Computed values

SnSi3 (space group P3m1) by WC => ΔEf 0.14 eV atom⁻¹
SnPtS3Se (space group Pm), atomically thin sheet, 1-layer by PBE+D3(BJ) => ΔEf -0.38 eV atom⁻¹
hexagonal La2O2S by SevenNet-0 (machine-learned potential) => ΔEf -3.20 eV atom⁻¹ [lab value: formation enthalpy -1724 kJ/mol (powder, average of compiled experimental values)]
MoPBr (space group P63mc) by r²SCAN+D3(BJ)-ATM => ΔEf -0.34 eV atom⁻¹
Ti3Ta2Si3 (space group Ama2) by PET-OMAD-S (machine-learned potential) => ΔEf -0.74 eV atom⁻¹
ScZr2C3 (space group I4/mmm) by rev-vdW-DF2 (remark: doubtful: it includes the strain energy of another functional's geometry) => ΔEf -0.76 eV atom⁻¹
NaLiTaNbO6 (space group R3) by MACE-MPA-0 (machine-learned potential) => ΔEf -2.72 eV atom⁻¹
MgTiSnO5 (space group Cmc21) by LDA => ΔEf -2.77 eV atom⁻¹
RbSrCl3 (space group P4/mbm) by LDA (remark: doubtful: it includes the strain energy of another functional's geometry) => ΔEf -2.44 eV atom⁻¹
delta-Ni3Sb by PBE => ΔEf -0.15 eV atom⁻¹ [lab value: formation enthalpy -75.3 kJ/mol, or -0.195 eV/atom (δ)]
LiCoAs (space group P4/nmm) by PBEsol => ΔEf -0.49 eV atom⁻¹
TaNb3As6P2 (space group Cm) by r2SCAN (remark: doubtful: it includes the strain energy of another functional's geometry) => ΔEf -0.63 eV atom⁻¹
WTiO4 (space group Pmn21) by r2SCAN => ΔEf -2.66 eV atom⁻¹
Li2TaNbO6 (space group R3) by PBEsol => ΔEf -2.73 eV atom⁻¹
BiSbTe3 (space group R3m), atomically thin sheet, 1-layer by r²SCAN+D4 (remark: doubtful: it includes the strain energy of another functional's geometry) => ΔEf -0.14 eV atom⁻¹
PdCo2IrSi8 (space group P2/m) by MACE-MPA-0 (machine-learned potential) => ΔEf -0.41 eV atom⁻¹
BaSrZrTiO6 (space group Pmmm) by rSCAN (remark: doubtful: it includes the strain energy of another functional's geometry) => ΔEf -3.51 eV atom⁻¹
NaAu2 (space group P63/mmc) by PET-MAD-S 1.6 (machine-learned potential) => ΔEf -0.35 eV atom⁻¹
SrCl2 (space group Pnnm) by PBEsol => ΔEf -2.52 eV atom⁻¹ [lab value: SrCl2 (cubic, Fm-3m): formation enthalpy -828.9 kJ/mol (298 K)]
Pt3Au2Cu (space group C2/m) by BLYP (remark: doubtful: it includes the strain energy of another functional's geometry) => ΔEf 0.01 eV atom⁻¹
GeCSi4 (space group C2221) by TPSS (remark: doubtful: it includes the strain energy of another functional's geometry) => ΔEf 0.09 eV atom⁻¹
Cu3AgBr4 (space group P-43m) by PBE => ΔEf -0.34 eV atom⁻¹
Hf4CN3 (space group C2/m) by r2SCAN => ΔEf -1.84 eV atom⁻¹
Zr3SeS5, sheet by PBE (remark: doubtful: it includes the strain energy of another functional's geometry) => ΔEf -1.55 eV atom⁻¹
Ge2SbScSe5 (space group P3m1) by rev-vdW-DF2 => ΔEf -0.65 eV atom⁻¹
rock-salt HfC (space group Fm-3m) by PET-OMAD-S (machine-learned potential) => ΔEf -1.01 eV atom⁻¹ [lab value: formation enthalpy -218.8 kJ/mol]
stishovite (SiO2) (space group P42/mnm) by revPBE (remark: doubtful: it includes the strain energy of another functional's geometry) => ΔEf -2.41 eV atom⁻¹ [lab value: formation enthalpy -874.4 kJ/mol (stishovite, 298 K)]
Ag3Cd (space group P63/mmc) by SevenNet-0 (machine-learned potential) => ΔEf -0.06 eV atom⁻¹
K4PbO4 (space group P-1) by PBEsol => ΔEf -1.33 eV atom⁻¹
ScBiSSeTe, atomically thin sheet by LDA => ΔEf -0.92 eV atom⁻¹
In4S3 (space group Pnnm) by r²SCAN+D4 => ΔEf -0.64 eV atom⁻¹
wurtzite CdTe by r2SCAN (remark: doubtful: it includes the strain energy of another functional's geometry) => ΔEf -0.56 eV atom⁻¹ [lab value: CdTe (F-43m): formation enthalpy -101 kJ/mol (at 298 K, by metal solution calorimetry)]